Computed values

| formula | symmetry | system | functional | remark | result | experiment |
|---|---|---|---|---|---|---|
| C8H18N2O4 | C2/m | - | AK13 | doubtful | hole mass (harmonic mean over directions) 5.629 m_e | - |
| GeSb2Te4 | - | sheet, +1% uniaxial strain along a shortest lattice vector | PBEsol | doubtful: the gap is so narrow that the bands may be inverted | hole mass (harmonic mean over directions) 0.224 m_e | - |
| KBi₂NbO₆ | R3, no. 146 | - | LAK | doubtful | hole mass (harmonic mean over directions) 2.247 m_e | - |
| Ba4CuAuAs2 | P4/mmm | - | LDA | doubtful: the gap is so narrow that the bands may be inverted | hole mass (harmonic mean over directions) 0.182 m_e | - |
| Na2CN2 | C2/m | +1% biaxial strain in the (001) plane | TASK | - | hole mass (harmonic mean over directions) 2.512 m_e | - |
| KNiO6I | P312 | +2.4% uniaxial strain along [0001], other dimensions held | r2SCAN | doubtful | hole mass (harmonic mean over directions) 4.446 m_e | - |
| K₂MgC₂O₆ | R3̄m, no. 166 | - | PBEsol | doubtful | hole mass (harmonic mean over directions) 1.715 m_e | - |
| BaAgSeF | P4/nmm, no. 129 | - | LDA | - | hole mass (harmonic mean over directions) 0.540 m_e; shear modulus (Hill average) 30.73 GPa; Young's modulus (Hill average) 80.75 GPa; elastic constant C11 129.1 GPa; elastic constant C12 44.50 GPa | - |
| ordered Al₀.₆In₀.₄N | Immm, no. 71 | keeping the Sc₃In₂N₅ lattice | rSCAN | - | hole mass (harmonic mean over directions) 0.639 m_e | - |
| XeBr₂ | I4/mmm, no. 139 | - | SG4 | doubtful | hole mass (harmonic mean over directions) 4.725 m_e | - |
| WSe₂ | P6̄m2, no. 187 | - | LDA | - | hole mass (harmonic mean over directions) 0.879 m_e | WSe2 (1H monolayer, P63/mmc): hole mass 0.4 m_e (monolayer, doped, scanning SET compressibility) |
| C₇H₈Se | P2₁, no. 4 | - | rVV10 | - | hole mass (harmonic mean over directions) 2.963 m_e | - |
| CB4Cl6O | R3m | at 1.5 GPa | GLLB-SC | doubtful | hole mass (harmonic mean over directions) 4.154 m_e | - |
| CsCaBi | P4/nmm, no. 129 | pressurized to 3 GPa | r2SCAN | doubtful | hole mass (harmonic mean over directions) 2.547 m_e | - |
| MgCdTe2 | P-4m2 | - | MS0 | - | hole mass (harmonic mean over directions) 0.366 m_e | - |
| Sc₂Al₃P₃S₃ | Pmm2, no. 25 | - | r2SCAN | doubtful | hole mass (harmonic mean over directions) 1.421 m_e | - |
| LaFI2 | R3m | - | vdW-DF3-opt1 | - | hole mass (harmonic mean over directions) 0.733 m_e | - |
| BeMn2Se2Te | P3m1 | - | r2SCAN | not the ground state | hole mass (harmonic mean over directions) 0.329 m_e; shear modulus (Hill average) 17.78 GPa; Young's modulus (Hill average) 48.18 GPa; elastic constant C11 82.97 GPa; elastic constant C12 39.16 GPa; elastic constant C13 38.13 GPa | - |
| C18H8N4O2 | C2/m | -2% uniaxial strain along [100] | r2SCAN+D3(BJ) | doubtful | hole mass (harmonic mean over directions) 1.903 m_e | - |
| ScInBr₆ | Fm3̄m, no. 225 | - | PBEsol | doubtful | hole mass (harmonic mean over directions) 1.101 m_e | - |
| Mg₇S₅Se₂ | R3̄m, no. 166 | (0001) plane strained biaxially by -0.8% | PBEsol | - | hole mass (harmonic mean over directions) 0.505 m_e; energy relative to the unstrained cell 1.201 meV/atom; mean in-plane stress, positive in tension -1.319 GPa | - |
| Pb5Sn2Te7 | Immm | - | r2SCAN | doubtful | hole mass (harmonic mean over directions) 0.089 m_e | - |
| La3Ga5SnO14 | P321 | -2% biaxial strain in the (0001) plane | r2SCAN | doubtful | hole mass (harmonic mean over directions) 3.312 m_e | - |
| Se₂S | P2₁, no. 4 | - | MN15-L | - | hole mass (harmonic mean over directions) 1.118 m_e | - |